Crystal	Symmetry	System	observed	Method	Remark	Result
Ti3FeIrGa3	P-6	-	-	AM05	doubtful: it includes the strain energy of another functional's geometry	energy of formation -0.58 eV/atom
wurtzite boron arsenide	-	-	BAs (F-43m): smallest direct gap = 4.12 eV (298 K, ellipsometry)	CAM-B3LYP	-	theoretical smallest direct gap 5.971 eV
Zr2GaC	P63/mmc	-	-	r²SCAN	-	density of states within about 0.2 eV of the Fermi level 0.321 states/eV per atom
chromium diantimonide	I4/mcm	-	saturation moment per atom = 0.4 μB (saturation moment)	SCAN	-	net moment 1.07 μB/atom
CdZn2SSe2	I-4m2	-	-	DD-r2SCANH	-	theoretical smallest direct gap 2.367 eV
ordered Sn0.3Si0.7	I-4m2	uniaxial [110] strain of +1.5%	-	r²SCAN	doubtful: the average over energy may be far from the value at the Fermi level itself, and can even change the other way	density of states within about 0.2 eV of the Fermi level 0.119 states/eV per atom
TaPd2	Cmcm	(001) plane strained biaxially by +1.6%, remaining dimensions unchanged	-	GGA-PBEsol	-	density of states within about 0.2 eV of the Fermi level 0.627 states/eV per atom; energy relative to the unstrained cell 13.27 meV/atom; mean in-plane stress, positive in tension 8.045 GPa
ordered Ti2Ge0.5Si0.5	I422	-	-	GGA-PBEsol	-	lowest optical phonon at the zone centre (negative if imaginary) 138.6 cm⁻¹; resistivity from phonons at 300 K (in the basal plane) 36.12 μΩ cm; resistivity from phonons at 300 K (along c) 18.69 μΩ cm; electron-phonon coupling constant λ 0.242; electrons' mean free path at 300 K 7.357 nm
ZrTa2C	P6_3/mmc	-	-	GGA-PBEsol	without LO-TO splitting	top optical phonon 655 cm-1
LaNi2P2	I4/mmm	-	-	WC	-	density of states within about 0.4 eV of the Fermi level 0.435 states/eV per atom
barium aluminum niobate	Fm-3m	-	-	WC	doubtful	hole mass (harmonic mean over directions) 1.206 m_e
CaYCu2Ge2	P-3m1	-	-	SG4	-	elastic constant C33 80.52 GPa; elastic constant C44 50.20 GPa; Poisson's ratio (Hill average) 0.224; longitudinal speed of sound in a polycrystal 4.944 km/s; transverse speed of sound in a polycrystal 2.948 km/s; elastic Debye temperature 364.1 K
cadmium tin phosphide chalcopyrite	-	[001], [100] shear strain component = +2.25%	unstrained CdSnP2 (chalcopyrite, I-42d): band gap = 1.17 eV (298 K, direct)	DD-RSH-CAM	-	theoretical band gap 1.08 eV
Mo2Pb3Sb	Fmm2	-	-	HSE06	-	density of states within about 0.2 eV of the Fermi level 0.374 states/eV per atom; shear modulus (Hill average) 73.44 GPa; Young's modulus (Hill average) 182.4 GPa; Poisson's ratio (Hill average) 0.242; longitudinal speed of sound in a polycrystal 4.257 km/s; transverse speed of sound in a polycrystal 2.484 km/s
RbScO2	P4/nmm	-	-	GGA-PBEsol	-	hole mass (harmonic mean over directions) 1.767 m_e; shear modulus (Hill average) 28.31 GPa; Young's modulus (Hill average) 74.01 GPa; elastic constant C11 107.5 GPa; elastic constant C12 69.80 GPa
CdZnSeTe	P3m1	-	-	HSE06	-	theoretical band gap 0.97 eV